Compound  Symmetry  Method  Cell volume per atom [Å³ per atom]  experiment
Ti3NbC4  Pm-3m  r2SCAN  10.4  -
BaSn2O5  Pbam  r2SCAN  15.0  -
Nb2Cr2C3  C2/m  r2SCAN  10.9  -
CaPdGe  Pnma  r2SCAN  19.8  -
Y2IrGe  P2_1/m  r2SCAN  22.4  -
CaPdPb  P-62m  r2SCAN  23.2  volume 23.00 Å³/atom (diffraction)
Sr3Ta4O12  Im-3  r2SCAN  13.4  -
Sn8Te7Se  R3m  r2SCAN  32.4  -
GdIr  Cmcm  r2SCAN  21.9  -
ErTaO4 (erbium tantalate)  C2/c  r2SCAN  12.0  ErTaO4 (P2/c): volume 12.17 Å³/atom (diffraction)
Mg3Rh4Cd  R-3m  r2SCAN  15.2  -
BaNiO3 (barium nickelate)  P6_3cm  HSEsol  12.8  BaNiO3 (P63mc): volume 13.20 Å³/atom (diffraction)
ScNi2Si3  I4/mmm  r2SCAN  14.0  -
SrNb2O6 (strontium metaniobate)  Pbcn  HSE06  13.4  SrNb2O6 (P21/c): volume 13.18 Å³/atom (diffraction)
KTbZnO3  Cmcm  r2SCAN  16.3  -
Y3Au7Si4  C2/m  r2SCAN  18.6  -